Computed values

- VOCl2 (Imm2): r2SCAN+rVV10 crystallographic density D_x 3.09 g/cc, energy relative to competing phases -50 meV/atom, cohesive energy (E_coh) 4.59 eV per atom [measured: VOCl2 (Immm): density = 2.88 g/cm³ (293 K, pycnometry)]
- K2CoVO4(OH) (P21): r2SCAN+U crystallographic density D_x 2.81 g/cc, energy relative to competing phases 19 meV/atom
- GaNaGe2O6 (C2/c, monoclinic): r2SCAN+rVV10 mean atomic volume 11.2 Å3/atom [measured: volume = 11.46 Å³/atom (293 K, diffraction)]
- Ag4Ni3MnO8 (R-3m): r2SCAN crystallographic density D_x 7.13 g/cc, cohesive energy (E_coh) 4.21 eV per atom, DOS at the Fermi level 0.307 per eV per atom
- carbon dioxide phase I: HSE06 computed VBM–CBM gap 8.63 eV
- cubic calcium zirconium oxide (Pm-3m, cubic): r2SCAN bulk modulus 169 GPa, modulus of rigidity (G) 91 GPa, Young's modulus E 231 GPa [measured: CaZrO3 (GdFeO3-type perovskite, Pnma): bulk modulus = 154 GPa (isothermal, from high-pressure compression); CaZrO3 (Pnma): Young's modulus = 180 GPa (ceramic)]
- WOsLiO6 (R3, rhombohedral): r2SCAN+rVV10 computed VBM–CBM gap 0.51 eV
- PdRhCaP2 (I-4m2, tetragonal): r2SCAN incompressibility 136 GPa
- Lu4O3(PO4)2 (P1): PBE magnetic moment per atom 0.00 μ_B/atom
- Cs2ThO3 (caesium thorate) (P6_3/mcm, hexagonal): HSE06 computed VBM–CBM gap 3.72 eV
- PrRu2Be3 (P6/mmm): PBE mean atomic volume 14.4 Å3/atom
- kamiokite (Mo3Fe2O8): r2SCAN+U E_form -1.78 eV per atom
- BiAgRb2I6 (P-3m1, trigonal): HSE06 computed min. direct gap 2.68 eV
- PtSnBr6 (R3): rev-vdW-DF2 energy relative to competing phases 30 meV/atom
- Ag3CsO4 (P4/mmm, tetragonal), nonmagnetic calculation: r2SCAN crystallographic density D_x 5.40 g/cc, cohesive energy (E_coh) 2.99 eV per atom, DOS at the Fermi level 0.173 per eV per atom
- beta-mercuric sulfide: r2SCAN magnetic moment per atom 0.00 μ_B/atom
- TiBeN2 (P3m1, trigonal): PBE E_form -1.21 eV per atom
- LiCrS2 (R-3m): r2SCAN incompressibility 67 GPa
- CsCoO2 (I41/amd): r2SCAN+U E_form -1.36 eV per atom
- Ti7Be3N9 (R3m, rhombohedral): PBE mean atomic volume 8.9 Å3/atom
- FeNi2SbO6 (R-3, rhombohedral): r2SCAN+U maximum local magnetic moment 3.92 Bohr magnetons, magnetisation μ_0M 0.00 T, FM stabilisation energy against the most favourable competing order -63 meV per magnetic atom
- BeIr3Gd2Si4 (P-4m2, tetragonal): r2SCAN maximum local magnetic moment 7.08 Bohr magnetons, magnetisation μ_0M 0.00 T, absolute DOS spin polarization at E_F 0.0 %, FM stabilisation energy against the most favourable competing order -8 meV per magnetic atom
- BeGaReO6 (P1): r2SCAN+rVV10 E_form -2.04 eV per atom
- BaCu3O4 (Cmmm): r2SCAN+rVV10 crystallographic density D_x 5.55 g/cc, energy relative to competing phases 20 meV/atom, cohesive energy (E_coh) 4.58 eV per atom
- SrLa3MgNiO8 (Cm): r2SCAN+U E_form -3.12 eV per atom
- B1 lanthanum mononitride: r2SCAN crystallographic density D_x 6.80 g/cc, cohesive energy (E_coh) 5.88 eV per atom [measured: density = 6.9 g/cm³ (cubic, theoretical), cohesive energy = 289 kcal/mol (six-coordinate structure)]
- MnS2O7 (C2, monoclinic): r2SCAN+U mean atomic volume 13.0 Å3/atom
- Fe3Mn2Ca3O12 (P1, triclinic): r2SCAN (remark: the magnetic order is undecided) maximum local magnetic moment 3.76 Bohr magnetons, magnetisation μ_0M 0.10 T, FM stabilisation energy against the most favourable competing order -41 meV per magnetic atom
- Tc2Mo (P6_3/mmc, hexagonal): r2SCAN computed VBM–CBM gap 0.00 eV
- infinite-layer FeSrO2: PBE magnetic moment per atom 0.78 μ_B/atom
- InFeSr2O5 (Ima2, orthorhombic): r2SCAN+U magnetic moment per atom 0.00 μ_B/atom
- Mn2RbCs2F9 (C2, monoclinic): r2SCAN+U+rVV10 E_form -2.96 eV per atom